Computed values

When K2SeBr6 (K2PtCl6 type, Fm-3m) at ambient pressure is measured, a = 10.36 Å. K₂SeBr₆ (potassium hexabromoselenate) (Fm-3m) (P = 3 GPa) was studied in DFT-r2SCAN, where its a-axis lattice constant equals 10.05 Å, its mass per unit volume equals 4.159 g/cm3, its average nearest-neighbour interatomic distance equals 2.766 Å, its smallest first-neighbour distance of selenium equals 2.541 Å, its longest Se bond length in the first coordination shell equals 2.541 Å and its relative volume change equals -11.80 %.
S₄SiSn (C2) was studied in PBE+D3, where its effective mass of electrons equals 0.67 m_0.
Within rev-vdW-DF2, GeS₄Sb₂ (R3m) is found to have a calculated energy gap of 0.18 eV.
CdI2-type hafnium diselenide was studied in PBE+D3(BJ), where its average volume per atom equals 24.2 A^3/atom.
KMg₇ (P-6m2) was studied in DFT-r2SCAN, where its average volume per atom equals 26.3 A^3/atom.
Mn₈SiZr₃ (P3m1) (+1.2% uniaxial strain parallel to [0001]) was studied in DFT-PBE, where its calculated energy gap equals 0.00 eV.
Within DFT-PBE, Fe₃Ni₂Pt (P4/mmm) is found to have a calculated energy gap of 0.00 eV.
MgPbS₂ (P3m1) was studied in rev-vdW-DF2, where its effective mass of electrons equals 0.49 m_0.
Within DFT-PBE, BaFeF4 (Cmc21) (spins alternating (001) planes) is found to have a net spin moment of 0.00 Bohr magnetons per atom.
Ge2As2Te5 (P-3m1) (+2.4% biaxial strain in the (0001) plane, other dimensions held) was studied in rev-vdW-DF2, where its average nearest-neighbour interatomic distance equals 2.953 Å, its smallest first-neighbour distance of arsenic equals 2.889 Å and its longest As bond length in the first coordination shell equals 3.069 Å.
wurtzite cadmium telluride ((0001) in-plane biaxial strain of +1%) was studied in DFT (LDA), where its lowest optical phonon frequency at Γ (imaginary shown as negative) equals 28.44 cm⁻¹.
As measured, unstrained CeO2 (Fm-3m) has a volume of 13.19 Å³/atom (295 K, diffraction). Within DFT-r2SCAN, ceria (CeO₂) (+2% uniaxial strain parallel to [110]) is found to have an average volume per atom of 13.5 A^3/atom.
Within SevenNet-l3i5+D3(BJ) (machine-learned potential), GeO₈Zr₃ (I-42m) (+1% uniaxial deformation along [100], cell otherwise fixed) is found to have an energy relative to the unstrained structure of 1.119 meV/atom and an axial stress under uniaxial loading (tensile positive) of 3.228 GPa.
When unstrained CsI (Pm-3m) is measured, the band gap is 6.2 eV. Within GW (G₀W₀@PBE), rock-salt cesium iodide (+3% biaxial strain in (001), no Poisson relaxation) is found to have a calculated energy gap of 5.87 eV.
In experiments on CdF2 (Fm-3m), the band gap is 8.0 eV (cubic fluorite). cubic cadmium fluoride was studied in HSE06+SOC, where its calculated energy gap equals 4.99 eV.
Within PET-OMAD-S (machine-learned potential), As₂In₃Sb (Imm2) is found to have a Debye temperature ΘD from the average sound velocity of 214.1 K.
BCoFe (Fmmm) ([010]–[100] shear strain: +4.5%) was studied in DFT-PBE, where its near-Fermi-level density of states (DOS, window half-width ≈ 0.2 eV) equals 0.708 states/eV per atom, its DOS spin polarization near EF equals -24.50 % and its largest local spin magnetic moment μ_spin equals 1.971 μB.
Within DFT-PBEsol, GePd₆Si₂ (P-62c) is found to have a mass per unit volume of 10.01 g/cm3, an average nearest-neighbour interatomic distance of 2.471 Å, an a-axis lattice constant of 6.532 Å and a lattice parameter c of 6.891 Å.
Within DFT-PBE, MoO₈Ta₂V (Cm) ((001) in-plane biaxial strain of -0.5%) is found to have a longest Mo bond length in the first coordination shell of 1.773 Å and a strain along the (001) plane normal of 0.448 %.
Within GFN1-xTB (tight binding), C₃Ge₂Si₅ (R3m) ([0001]–[1-100] shear strain: +1.12%) is found to have a calculated energy gap of 0.00 eV.
Within DFT-PBE, Ga₂N₅Y₃ (R-3m) is found to have an effective mass of electrons of 0.27 m_0.
Co2PdMn (P21/m) was studied in DFT-r2SCAN, where its near-Fermi-level density of states (DOS, window half-width ≈ 0.2 eV) equals 0.838 states/eV per atom, its DOS spin polarization near EF equals -52.83 % and its largest local spin magnetic moment μ_spin equals 3.097 μB.
Within vdW-DF-C09, AlCoNi (F-43m) (-2.25% biaxial strain in (001), no Poisson relaxation) is found to have a net spin moment of 0.32 Bohr magnetons per atom.
Within DFT-r2SCAN, Al₄As₄GaP (R3m) ((0001) in-plane biaxial strain of +2%) is found to have a calculated energy gap of 1.55 eV.
Pt2In3 (P-3m1) was studied in PW91, where its calculated energy gap equals 0.00 eV.
Within PBE+D3(BJ), SSeZn₂ (P6₃mc) is found to have an average volume per atom of 20.9 A^3/atom.
Within optB88-vdW, CPtSiSn (R3m) is found to have an average volume per atom of 15.9 A^3/atom.
Within DFT-r2SCAN, O₅RbTa₂ (Pmmn) (with the lattice vectors of RbV₂O₅) is found to have a near-Fermi-level density of states (DOS, window half-width ≈ 0.4 eV) of 0.193 states/eV per atom.
A free-standing 2D crystal of In₂Te₃ (indium(III) telluride) was studied in DFT-PBEsol, where its near-Fermi-level density of states (DOS, window half-width ≈ 0.2 eV) equals 0.395 states/eV per atom.
Mn2SeTe (P4mm) was studied in rev-vdW-DF2, where its ΔEf equals -0.17 eV atom⁻¹.
Cd₄SeTe₃ (Cm) ((100) in-plane biaxial strain of +2.4%) was studied in PW91, where its orientationally averaged effective hole mass (harmonic average) equals 0.136 m_0, its energy relative to the unstrained structure equals 8.145 meV/atom and its mean biaxial stress (tension positive) equals 1.508 GPa.
Within PBE+D3(BJ), BiS₂Se₂Ta (P3m1) (P = 1.5 GPa) is found to have a relative volume change of -3.585 %.